Computed values

Task: estimate the r2SCAN result for Y$_{2}$Ag$_{3}$Cd$_{3}$ (space group No. 160).
Answer: interband ε2 (0.5 eV) 52, interband ε2 (0.75 eV) 40, interband ε2 (1 eV) 27, interband ε2 (1.25 eV) 21, interband ε2 (1.5 eV) 16 and interband ε2 (2 eV) 8.2

Task: estimate the r2SCAN result for ZrPtGe (space group No. 62).
Answer: nearest neighbours (Pt–Ge) 2.53 Å and nearest neighbours (Zr–Ge) 2.78 Å

Task: estimate the r2SCAN result for Hf$_{2}$PdGa (space group No. 123).
Answer: field gradient Vzz (Hf) 2.24 ×10²¹ V/m², field gradient's asymmetry (Hf) 0.00, quadrupole coupling size (Hf) 183 MHz, highest NQR line (Hf) 39.1 MHz, field gradient Vzz (Pd) -1.39 ×10²¹ V/m² and field gradient's asymmetry (Pd) 0.00

Task: estimate the r2SCAN result for Sr2MgZn6 (space group P-3m1).
Answer: theoretical band gap 0.00 eV

Q: What does r2SCAN give for BaAgGa$_{2}$Si (space group No. 44)?
A: The mean Bader charge (Ba) is 1.22 e, the mean Bader charge (Ag) is -0.41 e, the mean Bader charge (Ga) is -0.11 e and the mean Bader charge (Si) is -0.58 e.

Q: What does r2SCAN+rVV10 give for NaTl$_{3}$Th$_{2}$Te$_{6}$ (space group No. 12)?
A: The volume is 36.1 Å³/atom.

Task: estimate the r2SCAN+rVV10 result for K$_{2}$GeAs$_{2}$ (space group No. 72).
Answer: band centre from the valence band top (filled shells, As 4s) -9.88 eV, electrons per atom (filled shells, As 4p) 4.0 and band centre from the valence band top (filled shells, As 4p) -1.83 eV

Task: estimate the r2SCAN result for Nb$_{3}$RhIr$_{2}$ (space group No. 123).
Answer: mean Bader basin volume (Nb) 13.0 Å³, mean Bader basin volume (Rh) 17.8 Å³ and mean Bader basin volume (Ir) 19.0 Å³

Q: What does r2SCAN+rVV10 give for HgSn$_{4}$Se$_{8}$ (space group No. 166)?
A: The states at the Fermi level is 0.24 per eV per atom.

Measurements on K4Na2Pd(HIO6)2·8H2O (P-1) find a volume of 10.75 Å³/atom (diffraction).
Q: What does r2SCAN give for K4Na2Pd(HIO6)2·8H2O (space group P-1)?
A: The volume is 10.8 Å³/atom.

Task: estimate the r2SCAN result for Zr$_{2}$CoAl$_{8}$ (space group No. 123).
Answer: volume 16.4 Å³/atom

Q: What does r2SCAN give for SrMgPd2Zn (space group I-4m2)?
A: The bulk modulus is 69 GPa.

Task: estimate the HSE06 result for C$_{8}$H$_{8}$O$_{3}$S (space group No. 14).
Answer: theoretical band gap 4.12 eV

Task: estimate the r2SCAN result for Y2Mg3Ru2 (space group C2/m).
Answer: volume 21.8 Å³/atom

Q: What does r2SCAN give for BaY(BO$_{3}$)$_{2}$ (space group No. 15)?
A: The plasma frequency is 0.93 eV, the rms Fermi velocity is 1.30 ×10⁵ m/s, the resistivity times mean free path is 81.5 ×10⁻¹⁶ Ω m², the lowest plasma frequency is 0.44 eV, the highest plasma frequency is 1.24 eV and the resistivity times mean free path along best axis is 50.3 ×10⁻¹⁶ Ω m².

Task: estimate the r2SCAN result for Na$_{4}$Pm$_{3}$YS$_{8}$ (space group No. 166).
Answer: electron density of states mass 0.84 m_e, effective density of conduction states at 300 K 1.9e+19 per cm³, distance to the next conduction band 0.03 eV, hole mass 1.4 m_e, hole density of states mass 3.7 m_e and effective density of valence states at 300 K 1.8e+20 per cm³